When Sn4S2Se3Te3 in P3m1 is calculated with r2SCAN+rVV10 (remark: doubtful: it includes the strain energy of another functional's geometry), the formation energy per atom is -0.33 eV per atom. We ran RPBE on hcp Ru (remark: without LO-TO splitting) and found that its highest Γ-point phonon frequency is 240 cm⁻¹. When trigonal ordered Sn0.25Si0.75C in No. 156 is calculated with DFT-PBEsol, the shear modulus (VRH average) is 144.9 GPa, the modulus of elasticity (Hill average) is 347.7 GPa, the C11 is 402.4 GPa, the C12 is 102.9 GPa and the C13 is 64.02 GPa. When SnPtS4 in P2/m (+2% biaxial strain in the (001) plane, other dimensions held) is calculated with HSE06@PBE, the computed direct gap Eg,dir is 1.795 eV. We ran DFT-PBEsol on a sheet of HfSe2 (remark: without LO-TO splitting) and found that its highest Γ-point phonon frequency is 227 cm⁻¹. When In4Se3S in P3m1 is calculated with rSCAN, the computed direct gap Eg,dir is 0.893 eV. We ran DFT (LDA) on antifluorite Mg2Si and found that its ν (Hill average) is 0.193, its polycrystalline longitudinal sound velocity is 7.689 km/s, its shear sound speed (polycrystalline) is 4.744 km/s and its ΘD (elastic) is 566.4 K. Experimentally, it has a Poisson's ratio of 0.18 and a Debye temperature of 578 K (from elastic constants, from measured elastic constants). We ran DFT-PBEsol on marcasite-type RuSb2 (biaxial ε∥ = -2%, (001) plane) and found that its mean atomic volume is 20.4 Å³ per atom. As measured, unstrained RuSb2 (Pnnm) has a volume of 21.05 Å³/atom (diffraction). We ran EAM (force field) on cubic W3Ta in No. 223 (biaxial ε∥ = +1%, (110) plane) and found that its mean atomic volume is 16.9 Å³ per atom. We ran DFT-PBEsol on tetragonal HfBa2O4 in No. 139 and found that its εs is 27.8. When tetragonal ordered Ba0.5Sr0.5TiO3 in No. 107 is calculated with rSCAN (remark: doubtful: it includes the strain energy of another functional's geometry), the formation energy per atom is -3.43 eV per atom. When rhombohedral AgLaO2 in No. 166 (under an applied pressure of 10 GPa) is calculated with revPBE+D3(BJ), the mean atomic volume is 17.6 Å³ per atom. We ran DFT-PBE on Ca3AsSb in Pmm2 (+2% biaxial strain in the (001) plane) (remark: without LO-TO splitting) and found that its highest Γ-point phonon frequency is 233 cm⁻¹. When monoclinic CoIrSi2 in No. 4 is calculated with DFT-PBE, the ρ is 10.37 g/cm³, the nearest-neighbor distance averaged over all atoms is 2.373 angstrom, the lattice parameter a is 4.599 angstrom, the unit cell dimension b is 4.631 angstrom, the lattice constant c is 4.623 angstrom and the angle β between the conventional lattice vectors a and c is 90.08 degrees. We ran DFT-PBEsol on cubic perovskite NbSrO3 (-3% [001] uniaxial strain, lateral dimensions fixed) and found that its DOS near EF (about ±0.2 eV) is 0.224 states/eV per atom, its strain energy Es is 15.76 meV atom⁻¹ and its uniaxial stress (+ tensile, − compressive) is -13.31 GPa. When CoPb in Pm-3m (on the lattice of CoSn) is calculated with DFT-PBEsol, the bulk modulus is 189 GPa. We ran DFT-r2SCAN on hexagonal Ni3Ti3GeSi2 in No. 174 and found that its computed VBM–CBM gap is 0.00 eV. We ran DFT-PBEsol on orthorhombic SnHfAl2Cu2O8 in No. 44 and found that its total magnetic moment per atom is 0.03 μB per atom. When triclinic Na4TeO5 in No. 2 (biaxial ε∥ = -3.6%, (100) plane) is calculated with DFT-PBE, the strain energy Es is 15.31 meV atom⁻¹ and the ⟨σ∥⟩ (tension positive) is -5.408 GPa. When β-Sn3N4 in P63/m is calculated with PET-OMat-S (machine-learned potential), the lowest zone-center optical phonon frequency (negative if imaginary) is -147.0 cm⁻¹. We ran DFT-PBE on TiWO5 in Cc (+1.6% biaxial strain in the (100) plane) and found that its computed VBM–CBM gap is 2.28 eV. When ZrTiSi2 in Pmmm (at 6 GPa) is calculated with PET-OMat-S (machine-learned potential), the mean atomic volume is 15.7 Å³ per atom. We ran DFT-PBEsol on monoclinic TiZrPbCaO6 in No. 6 (biaxial ε∥ = +1%, (010) plane) and found that its distance from titanium to the furthest atom in its first coordination sphere is 2.010 angstrom and its perpendicular strain ε⊥ along the (010) normal is -0.765 %. When rhombohedral Al2CdGeO6 in No. 146 (+2.25% [1-100]/[11-20] shear strain) is calculated with PET-MAD-S 1.6+D3(BJ) (machine-learned potential), the strain energy Es is 1.819 meV atom⁻¹ and the shear stress τ is 2.702 GPa.